Calculated properties

Measurements on NbS2 (phase not stated) find a formation enthalpy of -356 kJ/mol (298.15 K). When 3R-NbS2 is calculated with PBE+D3(BJ), the formation energy is -1.19 eV/atom.
We ran GGA-PBEsol on MgTe3 [#113] ((001) in-plane biaxial strain of -3%) and found that its strain energy per atom is 17.68 meV/atom and its mean in-plane normal stress in the tension-positive convention is -2.829 GPa.
We ran WC on Hf2TiNb2N5 [#107] and found that its density of states within about 0.2 eV of the Fermi energy is 0.366 states/eV per atom.
When InAlAsBi [#25] (fixed InAlAsSb cell) is calculated with PET-OMat-S (machine-learned potential), the bulk modulus K is 55 GPa.
We ran r²SCAN on ordered Sc0.75Ga0.25N [#12] and found that its Debye characteristic temperature from elastic data is 780.7 K.
Experiment gives Nd2CuO4 (I4/mmm) an ordered moment of 1.3 μB (for Nd, roughly, at 0.4 K, by neutron scattering, on a single crystal). We ran r²SCAN on T′-Nd2CuO4 and found that its density of states within about 0.2 eV of the Fermi energy is 1.264 states/eV per atom, its spin polarisation of the electronic states near the Fermi level is 93.49 % and its largest on-site spin moment is 2.831 μ_B.
We ran GGA-PBEsol on NiSe [#131] (ε = +3% along [001], all other strain components zero) (remark: without LO-TO splitting) and found that its highest Γ-point phonon frequency is 298 1/cm.
We ran AM05 on SnZnSe2 [#166] (remark: doubtful: it includes the strain energy of another functional's geometry) and found that its formation energy is -0.40 eV/atom.